{"formula": "O2 Th1", "sg": "#225", "xc": "r2SCAN+rVV10", "elastic constant C33 [GPa]": 376, "elastic constant C44 [GPa]": 78.7, "elastic constant C66 [GPa]": 78.7, "lab value": "C44 = 79.7 GPa (cubic, single crystal, 298 K)"}
{"formula": "monoclinic Cu2GeS3", "sg": "Cc", "xc": "LAK", "elastic constant C33 [GPa]": 140, "elastic constant C44 [GPa]": 33.3, "elastic constant C66 [GPa]": 42.5}
{"formula": "NaCl-type HfC", "xc": "BEEF-vdW", "elastic constant C33 [GPa]": 517, "elastic constant C44 [GPa]": 170, "elastic constant C66 [GPa]": 170, "lab value": "C44 = 180 GPa"}
{"formula": "diaspore (AlO(OH))", "sg": "Pnma", "xc": "vdW-DF2", "elastic constant C33 [GPa]": 216, "elastic constant C44 [GPa]": 87.4, "elastic constant C66 [GPa]": 107}
{"formula": "corundum-type V2O3", "xc": "AM05", "elastic constant C33 [GPa]": 428, "elastic constant C44 [GPa]": 164, "elastic constant C66 [GPa]": 101, "lab value": "C33 = 316 GPa (high-temperature metallic phase, 298 K), C44 = 80 GPa (trigonal, single crystal, 293 K, ultrasonic)"}
{"formula": "B2 CsBr", "xc": "HSEsol", "elastic constant C33 [GPa]": 31.9, "elastic constant C44 [GPa]": 8.5, "elastic constant C66 [GPa]": 8.5, "lab value": "C44 = 7.5 GPa (single crystal, 293 K, ultrasonic)"}
{"formula": "marcasite-type FeSe2", "sg": "#58", "xc": "LAK", "elastic constant C33 [GPa]": 77.9, "elastic constant C44 [GPa]": 28.7, "elastic constant C66 [GPa]": 44.8}
{"formula": "RuB2-type OsB2", "xc": "HSEsol", "elastic constant C33 [GPa]": 853, "elastic constant C44 [GPa]": 224, "elastic constant C66 [GPa]": 217}
{"formula": "orthorhombic BeSiN2", "sg": "#33", "xc": "rev-vdW-DF2", "elastic constant C33 [GPa]": 516, "elastic constant C44 [GPa]": 156, "elastic constant C66 [GPa]": 183}
{"formula": "CsCl-type TlBr", "sg": "#221", "xc": "r2SCAN+rVV10", "elastic constant C33 [GPa]": 46.2, "elastic constant C44 [GPa]": 11.5, "elastic constant C66 [GPa]": 11.5, "lab value": "C44 = 7.56 GPa (cubic, single crystal, 293 K)"}
{"formula": "perovskite YTiO3", "xc": "PBE0", "elastic constant C33 [GPa]": 296, "elastic constant C44 [GPa]": 66.6, "elastic constant C66 [GPa]": 93.8}
{"formula": "orthorhombic CrAs", "xc": "BLYP", "elastic constant C33 [GPa]": 125, "elastic constant C44 [GPa]": 82.4, "elastic constant C66 [GPa]": 49.6}
{"formula": "YAB (YAl3(BO3)4)", "sg": "R32", "xc": "revTPSS", "elastic constant C33 [GPa]": 257, "elastic constant C44 [GPa]": 70.1, "elastic constant C66 [GPa]": 92.8, "lab value": "C33 = 270.9 GPa (295 K, ultrasonic pulse-echo), C44 = 74.9 GPa (295 K, ultrasonic pulse-echo)"}
{"formula": "AlB2-type ScB2", "xc": "HSE06+D3", "elastic constant C33 [GPa]": 434, "elastic constant C44 [GPa]": 218, "elastic constant C66 [GPa]": 260}
{"formula": "dwornikite (NiSO4·H2O)", "xc": "revTPSS", "elastic constant C33 [GPa]": 88.8, "elastic constant C44 [GPa]": 33.8, "elastic constant C66 [GPa]": 31.1}
{"formula": "rock-salt PbTe", "xc": "r2SCANh", "elastic constant C33 [GPa]": 117, "elastic constant C44 [GPa]": 15.9, "elastic constant C66 [GPa]": 15.9, "lab value": "C44 = 13 GPa (altaite, 298 K)"}